Formula; Symmetry; Case; measured; Theory; Result
ordered TiGa0.5Al0.5; Pmmm, No. 47; Ta replacing Ti (Ta_Ti), doped with 6.25% tantalum and biaxially strained by +1% in the (001) plane (tetragonal {100}); -; PBE; "cell length a 2.853 angstrom; b 4.070 angstrom; unit-cell parameter c 5.582 angstrom; average bond length at the dopant site (12 nearest neighbors) 2.847 angstrom; ΔV/V (per-atom volumes) 0.219 %"
Mo2 W1; C2/m, No. 12; -; -; PBEsol; "cell length a 9.414 angstrom; b 4.438 angstrom; unit-cell parameter c 5.433 angstrom; mass per unit volume 13.46 g/cm3; avg. NN distance rNN 2.715 angstrom; cell angle beta (conventional cell) 125.2 degrees"
Ge1 Hg1 N2; P3m1, No. 156; Li replacing Hg (Li_Hg), doped with 25% lithium; -; PBEsol; "cell length a 3.199 angstrom; unit-cell parameter c 5.857 angstrom; average bond length at the dopant site (4 nearest neighbors) 2.031 angstrom; ΔV/V (per-atom volumes) -5.433 %"
antiperovskite Ca3PbO; Pm-3m; -; a = 4.85 Å (single crystal, 295 K, single-crystal X-ray diffraction); PBEsol; cell length a 4.804 angstrom